Crystal; Space group; Case; Theory; Remark; Result; measured
Fe2ScSi2; Pbcm; -; r²SCAN; -; "calculated density 5.37 g/cm3; energy relative to the most stable decomposition products -45 meV/atom; cohesive energy (E_coh) 5.11 eV/atom"; -
GaNiMn; I4mm; -; r²SCAN; -; bulk modulus K 133 GPa; GaNiMn (hexagonal, low-pressure, P63/mmc): bulk modulus = 93.7 GPa (300 K, synchrotron powder XRD in diamond anvil cell)
Ti4O3N; Pm-3m; -; r²SCAN; -; magnetic moment per atom 0.03 μB per atom; -
Ca2AgAuAs2; Pmmn; start: HSE06; G0W0@HSE06 with spin-orbit coupling; -; "G0W0 class margin 0.42 eV; signed inversion gap at the G0W0 level (negative when bands are inverted) -0.42 eV; persistent inversion energy in the single-shot GW approximation -0.42 eV"; -
Zr3B2; P4/mbm; -; r²SCAN; -; magnetic moment per atom 0.00 μB per atom; -
(110)-oriented AlCuCs4Te4 surface; I222; -; r²SCAN; -; surface energy σ 0.14 J m-2; -
V3Fe2ZnO11; P-1; -; a test of r²SCAN+U's magnetic order (no splitting calculated); not an altermagnet; average altermagnetic spin splitting (HSE06) 0.000 eV; -
La2Sr3Sb4; P41212; -; HSE06; -; calculated electronic band gap 0.88 eV; -
TlLu3C; Pm-3m; -; r²SCAN; -; bulk modulus K 94 GPa; -
Ga3PtV4; P-4m2; -; r²SCAN; -; mean atomic volume 14.3 Å³ per atom; -
YRhZnSi; P4/nmm; -; r²SCAN; -; mean atomic volume 19.6 Å³ per atom; -
ZnPb7Cs8O12; R3; light: 450, lifetime: 1, gap: HSE06, bands: semilocal; HSE06, with r²SCAN's spin-orbit correction; -; calculated band gap Eg in the photovoltaic cell 2.17 eV; -